[PBEsol] orthorhombic TaMoCuPt (Pmmm, no. 47): energy of formation = -0.19 eV per atom
[r²SCAN+D3(BJ)-ATM] TiSi3C4 (Pmm2), +1% biaxial strain in the (001) plane: lowest optical phonon at the zone centre (negative if imaginary) = 209.4 cm⁻¹, mean electronic relative permittivity = 9.192, long-wavelength refractive index (mean over directions) = 3.032
[MACE-MPA-0 (machine-learned potential)] rhombohedral BAl₄PSb₄ (R3m, no. 160): energy of formation = -0.03 eV per atom
[PBEsol] cubic ordered K₁.₂₅Li₀.₇₅O (P4̄3m, no. 215): mean electronic relative permittivity = 3.292, long-wavelength refractive index (mean over directions) = 1.814, birefringence (extraordinary less ordinary index) = 0.000
[PBEsol] trigonal FrRbAg₂Te₂ (P3̄m1, no. 164), at 4.5 GPa: computed band gap = 0.69 eV
[r²SCAN+D3(BJ)-ATM] tetragonal Li₅PS (P4/mmm, no. 123), -0.8% uniaxial strain along [001] (remark: without LO-TO splitting): top optical phonon = 505 cm⁻¹
[PBEsol] tetragonal Nb₂WMo₂ (I4/mmm, no. 139): volume = 16.2 Å³ per atom
[r²SCAN] Co3PtN (Pm-3m): density of states within about 0.2 eV of the Fermi level = 0.772 states/eV per atom, spin polarisation near the Fermi level = -80.55 %, largest spin moment on one atom = 1.758 μB
[PBEsol] tetragonal LaZnAl (P4/nmm, no. 129): resistivity from phonons at 300 K (in the basal plane) = 49.16 μΩ cm, resistivity from phonons at 300 K (along c) = 146.7 μΩ cm, electron-phonon coupling constant λ = 0.802, electrons' mean free path at 300 K = 3.237 nm
[MS-B86bl] hexagonal ScSe (P6̄m2, no. 187): volume = 21.0 Å³ per atom [experiment: ScSe (Fm-3m): volume 20.09 Å³/atom (diffraction)]
[r²SCAN] Ti3WAl2 (P-3m1): energy of formation = -0.39 eV per atom
[HSE06] cubic ordered Mg₀.₂₅Cd₀.₇₅S (P4̄3m, no. 215): computed band gap = 2.67 eV
[r²SCAN] monoclinic Cd₃PBrI₂ (Pm, no. 6) (remark: without LO-TO splitting): top optical phonon = 344 cm⁻¹
[HSE06] Hf2Zr2CN3 (Pmm2), on the lattice of Hf2Ti2CN3: computed band gap = 0.00 eV
[vdW-DF2] Sb2SSeTe (P21/m): computed band gap = 0.25 eV
[r²SCAN+D3(BJ)] rhombohedral SiP (R3m, no. 160): volume = 20.3 Å³ per atom [experiment: SiP (Cmc21): volume 20.64 Å³/atom (293 K, diffraction)]